Calculated properties

r2SCAN+SOC run on Ti2SiGe (P2/m) finished: enthalpy of formation = -0.5 eV/atom
DFT-PBEsol run on Fr2Na3Cl5 (C2/m) (remark: without LO-TO splitting) finished: highest phonon wavenumber at q = 0 (without LO–TO splitting) = 196 cm⁻¹
optB86b-vdW run on MnP-type nickel monosilicide, biaxial ε_∥ = +3%, (001) plane finished: volume = 12 Å³/atom [lab value: unstrained NiSi (Pnma): volume = 12.15 Å³/atom (diffraction)]
PET-OMat-S (machine-learned potential) run on tetragonal PdRhIn2 (No. 123) finished: Voigt–Reuss–Hill shear modulus = 35.72 GPa, Young's modulus (Voigt–Reuss–Hill average) = 97.89 GPa, elastic tensor component C11 = 161.4 GPa, elastic tensor component C12 = 97.52 GPa, elastic tensor component C13 = 117.5 GPa, elastic tensor component C33 = 142.5 GPa
PET-OMAD-S (machine-learned potential) run on cubic Rh2As (No. 225) finished: Voigt–Reuss–Hill shear modulus = 68.51 GPa, Young's modulus (Voigt–Reuss–Hill average) = 183.7 GPa, elastic tensor component C11 = 338.3 GPa, elastic tensor component C12 = 118.8 GPa, elastic tensor component C44 = 49.48 GPa, Poisson's ratio (Voigt–Reuss–Hill average) = 0.341
RPA@r2SCAN run on tetragonal TiTa (No. 123) (remark: doubtful: it includes the strain energy of another functional's geometry) finished: enthalpy of formation = 0.2 eV/atom
DFT-PBEsol run on trigonal Ca2Au2AsP (No. 156), [0001], [11-20] shear strain component = +3.6% (remark: without LO-TO splitting) finished: highest phonon wavenumber at q = 0 (without LO–TO splitting) = 225 cm⁻¹
LAK run on cubic gallium nitride, biaxial ε_∥ = +2%, (110) plane finished: strain energy = 10.86 meV per atom, half-trace of the in-plane stress tensor (compression negative) = 7.931 GPa